Simulation summary

Crystal	Symmetry	Case	Functional	Average volume per atom [Å³/atom]	experiment
YbHg2P2	P-3m1	-	r²SCAN	22	-
Sc8ZrN6	R-3	under 4.5 GPa pressure	r²SCAN	14	-
TaRh3B	Pm-3m	-	vdW-DF2	15	-
LaTaO4	Pbca	biaxially strained by -1.2% in the (001) plane	r²SCAN	14	unstrained LaTaO4 (Pbca): volume 13.66 Å³/atom (diffraction)
ZrNi2Si2	I4/mmm	biaxially strained by -1% in the (001) plane	HSE	13	unstrained ZrNi2Si2 (I4/mmm): volume 13.61 Å³/atom (diffraction)
Mo4Ir	I4/m	-	MS1	15	-
Mn3Si	Pm-3m	-	GGA-PBEsol	11	Mn3Si (Fm-3m): volume 11.67 Å³/atom (diffraction)
AgNbO3	R-3	-	LDA	13	AgNbO3 (Pbcm): volume 12.15 Å³/atom (292 K, diffraction)